When Si (space group Pm3̄m) is calculated with DFT-LDA, the near-Fermi-level density of states (DOS, window half-width ≈ 0.2 eV) is 0.416 states/eV per atom, the mean magnitude of the group velocity on the Fermi surface is 13.55 10⁵ m/s, the GH is 30.26 GPa, the E_VRH is 83.10 GPa, the elastic tensor component C11 is 207.6 GPa and the elastic tensor component C12 is 59.65 GPa. Experimentally, Si (Fd-3m) has a shear modulus of 66.2 GPa and a Young's modulus of 160 GPa (300 K, nominal value). We ran RPBE on rocksalt ZrN (biaxial ε∥ = +3%, (001) plane) (remark: without LO-TO splitting) and found that its maximum zone-center phonon frequency (no LO-TO splitting) is 481 cm⁻¹. We ran MACE-MPA-0+D3(BJ) (machine-learned potential) on InGaAl₂N₄ (space group P4̄2m) and found that its average volume per atom is 11.8 A^3/atom. We ran PET-OMat-S (machine-learned potential) on Fe3Co2 (space group I4/mmm) and found that its average volume per atom is 11.5 A^3/atom. We ran PBE+D3(BJ) on W3MoS8 (space group P-6m2) (+1% uniaxial strain along [1-100]) and found that its frequency of the lowest Γ-point optical mode (negative values denote imaginary frequencies) is 20.07 cm⁻¹. We ran DFT (PBEsol) on InGa₃Al₂Sb₆ (space group P3m1) and found that its average volume per atom is 29.7 A^3/atom. When rutile-type WO₂ is calculated with DFT (PBE), the K0 is 289 GPa. We ran PET-OMat-S (machine-learned potential) on rock-salt TaC (space group Fm-3m) and found that its formation energy per atom is -0.64 eV/atom. Measurements on TaC (Fm-3m) find a formation enthalpy of -144.1 kJ/mol (compiled thermochemical value). We ran DFT (PBE) on Na₂LiGa₃S₃Se₃ (space group P31c) and found that its formation energy per atom is -0.76 eV/atom. When NbMoS₃Se (space group P3m1) (at p = 1.5 GPa) is calculated with r2SCAN meta-GGA, the calculated energy band gap is 0.00 eV. When NaNi₃F₇ (space group Imma) is calculated with PBE+U, the unit-cell edge length a is 7.010 Å, the b lattice parameter is 10.44 Å and the lattice constant c is 7.209 Å. When Fe₃Co₂Ni (space group Cmmm) (biaxial ε∥ = +1%, (001) plane) is calculated with EAM (force field) (remark: doubtful: it relaxed to a cell whose proportions differ from the given one's by over 8%), the total energy per atom referenced to zero strain is 0.709 meV/atom and the mean in-plane stress σ∥ (positive = tensile) is 1.025 GPa. We ran DFT (PBEsol) on MgAl₂O₄ (space group I4/mmm) and found that its average volume per atom is 9.9 A^3/atom. As measured, MgAl2O4 (Fd-3m) has a volume of 9.42 Å³/atom (diffraction). We ran DFT (PBE) on CaNi₂ (space group Fd3̄m) (fixed CaPd₂ cell) and found that its magnetic moment is 0.13 μB/atom. We ran MACE-MPA-0 (machine-learned potential) on gamma-TeO2 (space group P212121) (-0.75% biaxial strain in the (001) plane) and found that its total energy per atom referenced to zero strain is 0.292 meV/atom and its mean in-plane stress σ∥ (positive = tensile) is -0.371 GPa. We ran DFT (PBE) on Al₃V₃N₈ (space group P6̄) (remark: doubtful) and found that its near-Fermi-level density of states (DOS, window half-width ≈ 0.4 eV) is 0.163 states/eV per atom. We ran DFT (PBE) on Ta2W2Mo (space group I4mm) (+1% biaxial strain in the (001) plane) and found that its unit-cell edge length a is 3.255 Å, its lattice constant c is 16.05 Å, its ρ_calc is 16.12 g/cm3, its mean distance to the closest neighbouring atom is 2.783 Å, its minimum distance from Ta to its nearest neighbors is 2.801 Å and its longest Ta–neighbour distance in the first coordination sphere is 3.255 Å. We ran r2SCAN meta-GGA on ordered Ga₀.₂₅Al₀.₇₅As (space group Pm) (remark: doubtful: it includes the strain energy of another functional's geometry) and found that its energy relative to the Cm ordering with 42% unlike pairs is -0.047 meV/atom. When K2PbSnBr6 (space group P4/mmm) (at 2 GPa) is calculated with PBE+D3, the average volume per atom is 37.3 A^3/atom. When BaO (space group P4/nmm) is calculated with DFT (PBE), the average volume per atom is 21.8 A^3/atom. We ran optB88-vdW on ordered W₀.₂₅Mo₀.₇₅Se₂ (space group Pmm2) and found that its average volume per atom is 21.4 A^3/atom. We ran PBE+D3(BJ) on ordered AlSe₀.₅S₀.₅ (space group P6₃mc) and found that its average volume per atom is 22.9 A^3/atom. When TaSbI (space group P3m1) (fixed TaAsI cell) is calculated with DFT-LDA, the near-Fermi-level density of states (DOS, window half-width ≈ 0.2 eV) is 0.608 states/eV per atom and the mean magnitude of the group velocity on the Fermi surface is 4.943 10⁵ m/s. We ran MACE-MPA-0 (machine-learned potential) on MnPd5Ni6 (space group P4/mmm) and found that its GH is 66.97 GPa, its E_VRH is 177.1 GPa, its elastic tensor component C11 is 251.3 GPa, its elastic tensor component C12 is 85.48 GPa, its elastic tensor component C13 is 153.4 GPa and its elastic tensor component C33 is 209.3 GPa.